titanium niobium tungsten nitride TiNbWN3 (space group Pm, No. 6) by r2SCAN+rVV10 -> calculated energy gap 0.00 eV
tin lead silicide Sn2Pb3Si3 (space group P3m1, No. 156) by LDA -> ΔE_f 0.32 eV/atom
rubidium cobalt manganese fluoride Rb2Co3MnF12 (space group R-3m, No. 166) by PBE+U -> ΔE_f -2.60 eV/atom
Na3As-type Rb3As (space group P63/mmc, No. 194) by MACE-MPA-0 (machine-learned potential) (remark: without LO-TO splitting) -> highest optical phonon frequency at Γ 98 cm⁻¹
yttrium scandium aluminum nitride YSc2AlN4 (space group I4/mmm, No. 139) by PBE -> lattice parameter a 4.612 Å, unit-cell edge length c 8.832 Å, crystallographic density D_x 4.629 g/cm^3, average nearest-neighbor distance ⟨d_NN⟩ 2.154 Å, shortest center-to-vertex distance in the Y coordination polyhedron 2.306 Å, maximum distance from Y to its first-shell neighbors 2.385 Å
vanadium nickel gallium nitride V2NiGaN (space group P4/mmm, No. 123) by PBEsol -> mean atomic volume 11.3 Å^3/atom
L12 ScGa3 by PBEsol -> mean atomic volume 16.6 Å^3/atom; vs observed: volume = 17.17 Å³/atom (diffraction)
ordered W0.75Mo0.25S0.5Te1.5 (space group Pm, No. 6), (001) biaxial strain, ε = +1% by PBE+D3(BJ) -> mean atomic volume 23.2 Å^3/atom
manganese copper aluminum carbide Mn6CuAlC2 (space group P4/mmm, No. 123) by PET-OMat-S (machine-learned potential) -> frequency of the lowest Γ-point optical mode (negative values denote imaginary frequencies) 121.8 cm⁻¹
zirconium niobium nitride ZrNbN2 (space group Fd-3m, No. 227) by r²SCAN -> crystallographic density D_x 7.751 g/cm^3, average nearest-neighbor distance ⟨d_NN⟩ 2.244 Å, lattice parameter a 8.992 Å
potassium sodium nickel oxide KNa2NiO3 (space group Cmcm, No. 63) by PBE+U -> calculated band gap on the k-point mesh, which may exceed the true gap (0 if below 0.1 eV) 1.80 eV
tin sulfide Sn6S (space group P-31c, No. 163) by r2SCAN+rVV10 -> mean atomic volume 25.5 Å^3/atom
ordered Sc0.8Al0.2N (space group I4/m, No. 87) by MACE-MPA-0 (machine-learned potential) -> ΔE_f -1.74 eV/atom
CsPbClI2 (space group Pmmm, No. 47) by RPBE+D3 -> reciprocal of the direction-averaged inverse hole effective mass 0.431 m₀
CuCo2Ni (space group R-3m) by PET-OMat-S (machine-learned potential) -> G_H 80.57 GPa, VRH Young's modulus 211.2 GPa, elastic stiffness c11 331.9 GPa, elastic stiffness c12 140.1 GPa, elastic stiffness c13 98.38 GPa, elastic stiffness c33 337.6 GPa
Zr3HfO8 (space group P-4m2), -2% biaxial strain in the (001) plane by PBEsol -> mean atomic volume 10.7 Å^3/atom
strontium tantalum tin oxide Sr2TaSnO6 (space group P4/mmm, No. 123) by PBE -> near-Fermi-level density of states (DOS, window half-width ≈ 0.2 eV) 0.122 states/eV per atom
silver indium oxide AgInO2 (space group P3m1, No. 156), at 4 GPa by PBE -> mean atomic volume 16.2 Å^3/atom; vs observed: AgInO2 (R-3m) at ambient pressure: volume = 14.63 Å³/atom (diffraction)
scandium silver iron fluoride ScAg2FeF7 (space group Imma, No. 74) by r²SCAN -> net spin moment 0.00 μ_B/atom
LaYSc2O6 (space group I-42m), +1% biaxial strain in the (110) plane by PBEsol -> mean atomic volume 12.7 Å^3/atom
Rb4FeSbCl12 (space group P4/mmm, No. 123), (001) biaxial strain, ε = -2% by LDA -> net spin moment 0.27 μ_B/atom
hafnium zirconium nitride HfZr5N6 (space group C2/m, No. 12) by PET-OMAD-S (machine-learned potential) -> mean atomic volume 11.7 Å^3/atom
lanthanum scandium oxide LaScO3 (space group P3m1, No. 156), at 8 GPa by mBJ (remark: doubtful) -> reciprocal of the direction-averaged inverse hole effective mass 2.551 m₀
barium titanium lead oxide Ba2TiPbO6 (space group Amm2, No. 38), (001)-plane biaxial strain: +1.5%, cell clamped out of plane by r²SCAN -> strain-induced change in total energy 5.496 meV atom⁻¹, average in-plane stress (σ_xx + σ_yy)/2 (tensile > 0) 4.284 GPa